PBEsol predicts that Pd2Si2TiW (P2_1/m, #11) has a reflectivity R(λ = 589 nm) of 52.83 %, an index of refraction at 589 nm of 3.346, an extinction coefficient κ (λ = 589 nm) of 3.080, an index of refraction at 193 nm of 1.814 and an extinction coefficient κ (λ = 193 nm) of 2.177.
r2SCAN gives Nb3InC (Cmcm) a mean atomic volume of 16.4 Å^3/atom.
r2SCAN0 gives Hg3MgS4 (R3m, #160) a calculated band-gap energy of 1.76 eV.
PET-OMat-S (machine-learned potential) predicts that CLiTi2 (R-3m, #166) has a K0 of 61 GPa.
PBEsol gives a free-standing 2D crystal of AmBrO (under an in-plane biaxial strain of +1.5%) a mean nearest-neighbour distance of 2.591 Å, a thickness t measured between outermost atomic centres of 5.546 Å, a shortest O–X distance (X in the first shell) of 2.290 Å and a d_max from O to its first coordination shell of 2.290 Å.
PBEsol predicts that HfRuSc (Pmmm, #47) (+1.5% strain along [010], no Poisson relaxation) has a calculated band-gap energy of 0.00 eV.
MACE-MPA-0 (machine-learned potential) predicts that K4Ta3NbO12 (Im-3m) has a mean atomic volume of 13.2 Å^3/atom.
rMS-RPBEl gives IrCo2Cu2Al (Imm2) a calculated band-gap energy of 0.00 eV.
r2SCAN gives anti-B-sesquioxide-type Mg3N2 (C2/m, #12) a calculated band-gap energy of 2.17 eV. Experimentally, Mg3N2 (anti-bixbyite, Ia-3) has a band gap of 2.8 eV.
HSE06 predicts that Ga2N6Na3Sc3 (P-6, #174) has a calculated min. direct gap of 1.030 eV.
MS2 predicts that diamond cubic Si (Fd-3m) has a mean atomic volume of 20.1 Å^3/atom. As measured, Si (Fd-3m) has a volume of 20.02 Å³/atom (298 K, diffraction).
HSE06 gives Pb4Fe3O8Br (P4/mmm) (at 3 GPa) a magnetic moment of 0.94 Bohr magnetons per atom.
r2SCAN gives Ir3Nb2Ru3 (P-3m1, #164) an elastic stiffness constant C33 of 563.8 GPa, an elastic stiffness constant C44 of 149.1 GPa, a Poisson's ratio νH in the Hill approximation of 0.285, a longitudinal sound velocity vl (polycrystalline) of 5.857 km/s, a polycrystalline shear wave velocity of 3.212 km/s and a Debye temperature ΘD from the average sound velocity of 435.5 K.
SevenNet-0+D3(BJ) (machine-learned potential) predicts that NaO5PZr (C2/c, #15) has an enthalpy of formation of -2.76 eV per atom.
r2SCAN predicts that AgAs2K5 (R-3m, #166) has a calculated band-gap energy of 1.12 eV.
HSE06 gives AuNi2Pt2Sc (Imm2, #44) a calculated band-gap energy of 0.00 eV.
PBEsol gives Ge3NiPdRu2Si (P1, #1) (50% unlike-species pairs, P1 ordering) a longitudinal sound velocity vl (polycrystalline) of 5.579 km/s, a polycrystalline shear wave velocity of 2.904 km/s and a Debye temperature ΘD from the average sound velocity of 399.8 K.
SCAN predicts that AlCo3 (Pm-3m, #221) ((001) biaxial strain, ε∥ = +3%, ε⊥ = 0) has a magnetic moment of 1.15 Bohr magnetons per atom.
LDA gives Mg4Zn3CdSe8 (C2) a mean atomic volume of 24.7 Å^3/atom.
r2SCAN gives CoNi2Ta (Amm2, #38) (+3% (001) biaxial strain) a reflectivity R(λ = 589 nm) of 60.41 % and an index of refraction at 193 nm of 1.179.
PBEsol+D3(BJ) predicts that Ag3Al2Sr (P6/mmm, #191) has a mean atomic volume of 19.3 Å^3/atom.
r2SCAN predicts that S4Zr5 (I4/m, #87) has a DOS within ~0.2 eV of EF of 0.695 states/eV per atom.
EAM (force field) gives Pt3W (R-3m, #166) a GH of 42.90 GPa, a VRH Young's modulus of 120.8 GPa, an elastic stiffness constant C11 of 300.9 GPa, an elastic stiffness constant C12 of 187.7 GPa, an elastic stiffness constant C13 of 171.0 GPa and an elastic stiffness constant C33 of 308.8 GPa.
HSE06 predicts that PtPd4Cu3 (Pmmm) has an enthalpy of formation of -0.15 eV per atom.
HSEsol gives Cu2NiSnO4 (P2/m) (spins up-down-up-down) a maximum atom-resolved spin moment of 1.692 Bohr magnetons and a ΔE with respect to the FM-start solution of -3.338 meV per Ni atom.
PBEsol gives Na2Ta2Se3S (P3m1) an enthalpy of formation of -1.03 eV per atom.
HSE06 predicts that Au2I4NaTl (I222, #23) has a volumetric mass density of 5.877 g cm⁻³, a mean nearest-neighbour distance of 2.796 Å, a unit-cell edge length a of 7.916 Å, a lattice parameter b of 8.992 Å, a lattice constant c of 8.962 Å and a ⟨dNN⟩ (Na site, 8-fold coordination) of 3.680 Å.
TM gives Se4Ti3 (C2/m, #12) a calculated band-gap energy of 0.00 eV. Experiment gives Se4Ti3 (C2/m) a band gap of 0 eV (metallic, no gap).
MS-PBEl gives CuF6Sr (R-3m, #166) a magnetic moment of 0.12 Bohr magnetons per atom.
HSE06 predicts that Ca6N6OW2 (R-3, #148) (pressure: 6 GPa) has a calculated min. direct gap of 2.407 eV and a median optical transition energy of 6.342 eV.
PBEsol gives Mo2Nb3Ti2 (R-3m, #166) a mean atomic volume of 16.4 Å^3/atom.
SevenNet-0 (machine-learned potential) predicts that chalcopyrite As2MgSi (I-42d, #122) (-4.5% (100) biaxial strain) has an elastic strain energy of 19.44 meV/atom and a mean biaxial stress (tension positive) of -2.862 GPa.